crystal; space group; system; method; remark; highest-frequency Γ mode without LO–TO splitting [cm-1]; measured
AuGaSeTe; I212121; -; DFT-PBEsol; without LO-TO splitting; 213; -
Ag3Pb3AuSb; Pmm2; -; PET-OMAD-S (machine-learned potential); without LO-TO splitting; 128; -
Ca3Fe2O6; I4/mmm; -; rigid-ion Morse (force field); without LO-TO splitting; 713; -
RuNiCuAl3; Cmcm; -; SevenNet-0 (machine-learned potential); "doubtful: it relaxed to a cell whose proportions differ from the given one's by over 8%; without LO-TO splitting"; 366; -
ordered Mo0.5W0.5S2; P-6m2; -; PBE+D3(BJ); without LO-TO splitting; 467; -
AlB2N3; Fmm2; at a pressure of 3 GPa; rVV10; without LO-TO splitting; 1192; -
LiSrP; P-62m; -; DFT-PBEsol; without LO-TO splitting; 341; -
Pb11Bi; Pmm2; -; PET-MAD-S 1.6 (machine-learned potential); without LO-TO splitting; 65; -
ordered Si0.5Ge0.5; P-3m1; at the lattice parameters of SiSn; DFT-PBE; without LO-TO splitting; 366; Si0.5Ge0.5 (diamond-type random alloy, Fd-3m): highest zone-centre phonon = 490 cm⁻¹ (film, 300 K, Raman scattering)
LiMg2Co3O8; R3m; -; SevenNet-0 (machine-learned potential); without LO-TO splitting; 590; -
ZrTi3N4Cl4; Cmm2; -; PET-OMat-S+D3(BJ) (machine-learned potential); without LO-TO splitting; 801; -
lutetium orthotantalate; P21; -; MACE-MPA-0 (machine-learned potential); without LO-TO splitting; 776; -
zinc-blende HgSe; F-43m; -2.4% biaxial strain in the (111) plane; DFT (LDA); without LO-TO splitting; 148; unstrained HgSe (F-43m): highest zone-centre phonon = 133 cm⁻¹ (90 K, Raman scattering)
NbTaC2; P4/mmm; -; PET-OMAD-S (machine-learned potential); without LO-TO splitting; 606; -
TiO2; P42/nmc; at 8 GPa; BLYP; without LO-TO splitting; 668; TiO2 (rutile, P42/mnm) at ambient pressure: highest zone-centre phonon = 826 cm⁻¹ (B2g, highest Raman-active mode)
LiRhAl2; Fm-3m; (001) in-plane biaxial strain of +2%, no out-of-plane cell relaxation; DFT-PBEsol; without LO-TO splitting; 434; -